thortveitite-type cadmium pyroarsenate was studied in DFT (r2SCAN), where its volume per atom equals 13.8 A^3/atom. In experiments on Cd2As2O7 (C2/m), the volume is 13.55 Å³/atom (293 K, diffraction).
cubic As1 Ga4 P3 (P-43m, No. 215) was studied in DFT (r2SCAN), where its theoretical density equals 4.45 g cm⁻³, its energy above the convex hull of competing phases equals 6 meV/atom and its atomization energy per atom equals 3.55 eV atom⁻¹.
Within r2SCAN+rVV10, orthorhombic Ca-Au compound Ca3Au (Pnma, No. 62) is found to have a magnetic moment of 0.00 μ_B/atom.
tetragonal Ac-Mg-Pb compound AcMgPb (I4/mmm, No. 139) was studied in r2SCAN, with independent particles, where its k (film, λ = 365 nm) equals 3.18 and its optical constant n of the film at a wavelength of 365 nm equals 2.47.
Within Boltzmann equation in r2SCAN, orthorhombic zinc tin nitride (Pna21, No. 33) is found to have an average κ_L at 300 K (BTE, r2SCAN) of 45.38 W/m-K, a lowest principal lattice thermal conductivity at 300 K from the phonon Boltzmann equation with r2SCAN force constants of 44.19 W/m-K, a max-to-min anisotropy ratio of the phonon thermal conductivity at 300 K from r²SCAN BTE calculations of 1.06, a mean fractional phonon linewidth at T = 300 K from r²SCAN Boltzmann transport calculations of 0.41 % and a Wigner coherence term as a fraction of the total lattice thermal conductivity at 300 K (r2SCAN, Boltzmann transport) of 0.49 %.
hexagonal Mg2 N1 Sb1 (P63/mmc, No. 194) was studied in r2SCAN+rVV10, where its modulus of elasticity in shear equals 41 GPa and its Young's modulus (Y) equals 105 GPa.
Within an optimally tuned hybrid (PBE-based), cubic cadmium pyrotantalate (Fd-3m, No. 227) is found to have a tuned fraction of short-range exact exchange of 22.4 % and a position variance ⟨r²⟩ − ⟨r⟩² of the tuning Wannier function of 1.20 Å².
Within strained cells' levels (r2SCAN, without spin-orbit coupling), monoclinic HgZn2Se3 (mercury zinc selenide) (Cc, No. 9) is found to have a deformation potential constant E_1 for electrons of 5.5 eV.
theta-tantalum nitride was studied in r2SCAN, Reuss's bound at 300 K, where its B_R (300 K, r2SCAN) equals 350.5 GPa. In the lab, TaN (P-6m2) shows a bulk modulus of 351 GPa (powder, in situ high-pressure X-ray diffraction).
Nb5Ga3 (I4/mcm) was studied in DFT (r2SCAN), where its modulus of elasticity in shear equals 84 GPa and its Young's modulus (Y) equals 218 GPa.
MgHgZn2Se4 (I-42m) (temperature: 300) was studied in Boltzmann equation in the hybrid HSE06, where its orientationally averaged κ_ph at T = 300 K from the BTE with HSE06 force constants equals 3.29 W/m-K, its lowest directional lattice thermal conductivity at 300 K from the Boltzmann transport equation with HSE06 equals 3.03 W/m-K, its lattice thermal conductivity anisotropy ratio κ_max/κ_min at 300 K (BTE, HSE06) equals 1.13, its average phonon linewidth-to-frequency ratio at 300 K from the Boltzmann transport equation with HSE06 equals 1.82 % and its fractional contribution of the wave-like channel to κ_ph at T = 300 K (BTE, HSE06 force constants) equals 3.28 %.
triclinic Na2 O7 Se2 (P-1, No. 2) was studied in DFT (r2SCAN), where its r2SCAN Boltzmann-transport lattice thermal conductivity κ_l along the best-conducting direction at 300 K equals 1.16 W/m-K.
The (001) surface of monoclinic Ni-Pd compound Ni3Pd4 (C2/m, No. 12) was studied in DFT (r2SCAN), where its workfunction equals 4.70 eV.
orthorhombic Nb-Mo-Al-Sn compound Nb3Mo3AlSn (Pmm2, No. 25) was studied in r2SCAN+rVV10, where its intermediate principal plasma energy normalized to the largest equals 0.85, its total solar absorptance of a smooth, flat surface equals 39 %, its visible light transmission (VLT) at 10 nm film thickness equals 16 %, its quasi-static Q_LSPR (−ε_1/ε_2) at 633 nm equals 0.00, its R at 633 nm equals 56 % and its polarization contrast in reflectance at 633 nm equals 1 points.
The (2-1-13) surface of rhombohedral Zr2Se3 (zirconium selenide) (R-3, No. 148) was studied in DFT (r2SCAN), where its surface energy per unit area equals 0.51 J/m^2.
Within DFT (r2SCAN), GaAl2N3 (Cm) is found to have a theoretical density of 4.27 g cm⁻³, an energy above the convex hull of competing phases of 6 meV/atom and an atomization energy per atom of 5.36 eV atom⁻¹.
BaTi2O5 (Pnma) was studied in DD-RSH-CAM with spin-orbit coupling, where its computed bandgap difference (lowest direct − fundamental, DD-RSH-CAM) equals 0.25 eV.
tetragonal F2 O1 Pb2 (P42/nmc, No. 137) was studied in DFT (r2SCAN), where its volume per atom equals 19.2 A^3/atom. Experiment gives it a volume of 19.02 Å³/atom (diffraction).
Within hybrid DFT (HSE06), trigonal Ba5Ta4O15 (barium tantalum oxide) (P-3m1, No. 164) is found to have a phonon thermal conductivity along a at 300 K from the BTE with HSE06 force constants of 3.08 W/m-K, a lattice thermal conductivity along the b axis at 300 K from the Boltzmann transport equation with HSE06 of 3.08 W/m-K, a c-axis lattice thermal conductivity at 300 K from the Boltzmann transport equation with HSE06 of 1.81 W/m-K, a phonon MFP at 50% of cumulative κ_L at 300 K from the HSE06 Boltzmann transport equation of 9.3 nm, an average lattice thermal conductivity without isotope scattering at 300 K from the Boltzmann transport equation using HSE06 of 2.66 W/m-K and a Γ_4ph/Γ_total of heat-carrying modes (300 K, BTE, HSE06) of 9.0 %.
The (105) surface of tetragonal DyFe2Si2 (dysprosium iron silicide) (I4/mmm, No. 139) was studied in DFT (r2SCAN), where its surface energy per unit area equals 1.88 J/m^2.
The (111) surface of pyrochlore dysprosium stannate was studied in DFT (r2SCAN) (remark: may be polar), where its surface energy per unit area equals 1.65 J/m^2.
Within DFT (r2SCAN), the (80-1) surface of Ba3Cu4As4 (C2/m) is found to have a workfunction of 3.32 eV.
dolomite-type barium titanium borate was studied in r2SCANh, where its ε(0) equals 16.0. Experiment gives BaTi(BO3)2 (R-3) a static permittivity of 11.5 (ceramic, at microwave frequency).
trigonal Y3C2 (yttrium carbide) (P-3m1, No. 164) was studied in r2SCAN, from the Fermi surface, where its mean intraband plasma frequency equals 2.16 eV.